First-principles data

crystal & space group & case & theory & remark & result & lab value \\
\hline
Zn$_2$Cd$_2$MgO$_5$ & C2/m & - & MACE-MPA-0 (machine-learned potential) & without LO-TO splitting & highest zone-center phonon 467 cm-1 & - \\
MnTaZr & Imma & ε$_{biax}$ = -2% in the (010) plane & DFT (PBE) & - & volume 17.0 Å³/atom & - \\
YSi$_2$ (yttrium disilicide) & P6/mmm & - & DFT (r2SCAN) & - & density of states within about 0.2 eV of the Fermi level 0.551 states/eV per atom & - \\
TaS$_2$ (tantalum disulphide) & - & two-dimensional crystal & WC & - & density of states within about 0.2 eV of the Fermi level 0.748 states/eV per atom; mean in-plane Young's modulus of the sheet 107.6 N/m & - \\
SnHfGe$_2$O$_8$ & Cmm2 & ε$_{biax}$ = -2.4% in the (010) plane & mBJ & - & electron effective mass 0.38 m_e & - \\
Zn$_2$MnTe$_3$ & Cm & ε_[100] = +1.6%, uniaxial & DFT (PBE) & - & magnetic moment 0.00 μB/atom & - \\
Sn$_3$C$_2$Ge & P6$_3$mc & - & DFT (PBEsol) & - & formation energy 0.73 eV/atom & - \\
TaSe2 & - & sheet, +1.5% uniaxial strain along a shortest lattice vector, other dimensions held & MACE-MPA-0 (machine-learned potential) & - & energy relative to the unstrained cell 1.716 meV/atom; uniaxial stress, positive in tension 1.040 N/m & - \\
Nb$_2$TiS$_4$Se$_2$ & P$\bar{3}$m1 & - & r2SCAN+rVV10 & - & density of states within about 0.2 eV of the Fermi level 0.460 states/eV per atom & - \\
Li$_{10}$CdCa & P6/mmm & - & DFT (PBE) & doubtful & density of states within about 0.4 eV of the Fermi level 0.536 states/eV per atom & - \\
Al$_4$Ga$_4$P$_3$As$_5$ & Pm & ε_[010] = +1.6%, uniaxial & DFT (PBEsol) & - & volume 22.0 Å³/atom & - \\
FeTiPb$_2$O$_6$ & P4/mmm & - & DFT (PBEsol) & - & magnetic moment 0.34 μB/atom & - \\
TiY$_3$O$_6$ & P$\bar{6}$2m & ε$_{biax}$ = +1.5% in the (0001) plane & DFT (r2SCAN) & - & volume 17.4 Å³/atom & - \\
Al$_3$B$_5$N$_8$ & P3m1 & - & PBE+D3(BJ) & - & lattice constant a 2.619 Å; lattice constant c 26.22 Å; density 2.635 g/cm³; mean distance to the nearest neighbour 1.634 Å; shortest distance from N to its first shell of neighbours 1.512 Å; longest distance from N to its first shell of neighbours 2.017 Å & - \\
Pb$_3$NiP$_4$ & I$\bar{4}$2m & ε$_{biax}$ = -1% in the (100) plane & MACE-MPA-0 (machine-learned potential) & - & energy relative to the unstrained cell 0.341 meV/atom; mean in-plane stress, positive in tension -0.219 GPa & - \\
ZrHf$_2$O$_6$ & Immm & - & DFT (PBEsol) & doubtful: it includes the strain energy of another functional's geometry & formation energy -3.50 eV/atom & - \\
Al$_6$Er$_2$NiSi$_4$ & R$\bar{3}$m & - & DFT (PBE) & - & formation energy -0.41 eV/atom & - \\
NbKS$_3$ & R3m & - & DFT (PBE) & without LO-TO splitting & highest zone-center phonon 383 cm-1 & - \\
rutile titanium(IV) oxide & - & ε$_{biax}$ = -1.5% in the (001) plane & DFT (PBE) & - & volume 10.5 Å³/atom & unstrained TiO2 (P42/mnm): volume 10.41 Å³/atom (diffraction) \\
TiN & P63/mmc & on the lattice of ZrN & RPBE & - & density of states within about 0.2 eV of the Fermi level 0.486 states/eV per atom & - \\
SnSb$_2$Te$_4$ & - & two-dimensional crystal, strained +2% along both in-plane axes & MACE-MPA-0 (machine-learned potential) & - & energy relative to the unstrained cell 4.612 meV/atom; mean in-plane stress, positive in tension 1.509 N/m & - \\
Ge$_2$SSe & R$\bar{3}$m & - & GW (G0W0@PBE) & doubtful: the gap is so narrow that the bands may be crossed or inverted & calculated band gap 0.02 eV & Ge2SSe (alloy, Pnma): band gap 1.28 eV (optical absorption) \\
MnN (manganese mononitride) & P6$_3$mc & - & DFT (r2SCAN) & - & density of states within about 0.2 eV of the Fermi level 0.506 states/eV per atom; mean Fermi velocity 4.025 10⁵ m/s; spin polarisation near the Fermi level 6.68 %; largest spin moment on one atom 2.215 μB & MnN (θ, tetragonally distorted rocksalt, I4/mmm): ordered moment 3.3 μB (for Mn, 298 K, neutron powder diffraction) \\
Al2SeS & R3m & - & PBE+D3(BJ) & - & electron effective mass 0.49 m_e & - \\